Task: estimate the PBE+D3(BJ) result for ZrSnSe4 (No. 10).
Answer: volume 25.0 Å³ per atom

Q: What does GGA-PBEsol give for ordered YSc0.5In0.5N2 (No. 160)?
A: The shear modulus (Hill average) is 109.2 GPa, the Young's modulus (Hill average) is 273.0 GPa, the elastic constant C11 is 345.9 GPa, the elastic constant C12 is 108.5 GPa and the elastic constant C13 is 96.70 GPa.

Q: What does r²SCAN give for a (010) slab of ordered Cd0.6Hg0.2Zn0.2Te (No. 8) (4.5 Å film) (remark: doubtful: it includes the strain energy of another functional's geometry)?
A: The surface energy is 0.20 J/m².

Task: estimate the PBE+D3(BJ) result for a (11-20) slab of ordered In0.5Ga0.5Sb (No. 156) (6.7 Å film).
Answer: ionization potential 4.75 eV

Task: estimate the r²SCAN result for the (100) surface of HfO2 (P42/nmc) (3.6 Å film).
Answer: calculated smallest direct gap 4.478 eV
Experimentally, bulk HfO2 (monoclinic, P21/c) has a smallest direct gap of 5.61 eV (powder, 300 K, diffuse reflectance).

Q: What does PET-OMAD-S (machine-learned potential) give for Pb3SSeTe (No. 156)?
A: The shear modulus (Hill average) is 23.15 GPa, the Young's modulus (Hill average) is 59.80 GPa, the elastic constant C11 is 77.46 GPa, the elastic constant C12 is 25.93 GPa, the elastic constant C13 is 40.12 GPa and the elastic constant C33 is 62.64 GPa.

Task: estimate the GGA-PBE result for InGaN2 (Cm).
Answer: elastic Debye temperature 464.4 K

Task: estimate the SevenNet-0+D3(BJ) (machine-learned potential) result for Zn5SSe2Te2 (R3m).
Answer: volume 24.1 Å³ per atom

Task: estimate the r²SCAN result for a (100) slab of NbCrC (No. 129) (7.7 Å film).
Answer: calculated band gap 0.00 eV

Q: What does HSE06@PBE give for a free-standing 2D crystal of ordered Sn0.5Ge0.5Se0.5Te0.5 (No. 6) (1 layer) (remark: doubtful)?
A: The electron affinity is 3.11 eV.

Task: estimate the GGA-PBEsol result for a (001) slab of rock-salt PbSe (No. 225) (12.4 Å film).
Answer: calculated smallest direct gap 0.970 eV
Experiment gives bulk PbSe (rocksalt, Fm-3m) a smallest direct gap of 0.29 eV (300 K, direct).

Task: estimate the MACE-MPA-0 (machine-learned potential) result for Cd2Zn4S3Se3 (No. 8).
Answer: bulk modulus 54 GPa